Calculations on Hf4GaN2 in Cmcm, no. 63 with r²SCAN (remark: metallic, and in good metals electrons carry most of the heat) yield an electronic heat conductivity λe at 300 K by the Wiedemann–Franz–Lorenz law of 19 W/(m·K), a Pugh's ductility index (B/G) of 1.85, a longitudinal sound velocity of 5.08 km/s, a transverse sound velocity of 2.85 km/s, a vm of 3.17 km/s, a T_Debye of 383 K and a minimum lattice thermal conductivity of 0.99 W/(m·K).

Calculations on LiRh in P-6m2, no. 187 with r²SCAN (remark: metallic, and in good metals electrons carry most of the heat) yield an electronic heat conductivity λe at 300 K by the Wiedemann–Franz–Lorenz law of 78 W/(m·K), a Pugh's ductility index (B/G) of 2.33, a longitudinal sound velocity of 5.17 km/s, a transverse sound velocity of 2.70 km/s, a vm of 3.02 km/s, a T_Debye of 381 K and a minimum lattice thermal conductivity of 1.1 W/(m·K).

With r²SCAN, we obtain for EuCo2Si2 in I4/mmm (remark: metallic, and in good metals electrons carry most of the heat) a κe at 300 K (Wiedemann–Franz, PBEsol) of 56 W/(m·K), a Pugh's ductility index (B/G) of 1.28, a longitudinal sound velocity of 5.69 km/s, a transverse sound velocity of 3.52 km/s, a vm of 3.88 km/s, a T_Debye of 466 K and a minimum lattice thermal conductivity of 1.2 W/(m·K). Measurements on it find a Debye temperature of 332 K (single crystal, calorimetric, low-temperature specific heat).

Calculations on D019 WIr3 in P63/mmc with r²SCAN (remark: metallic, and in good metals electrons carry most of the heat) yield an electronic heat conductivity λe at 300 K by the Wiedemann–Franz–Lorenz law of 41 W/(m·K), a Pugh's ductility index (B/G) of 1.83, a longitudinal sound velocity of 5.50 km/s, a transverse sound velocity of 3.09 km/s, a vm of 3.44 km/s, a T_Debye of 421 K and a minimum lattice thermal conductivity of 1.1 W/(m·K).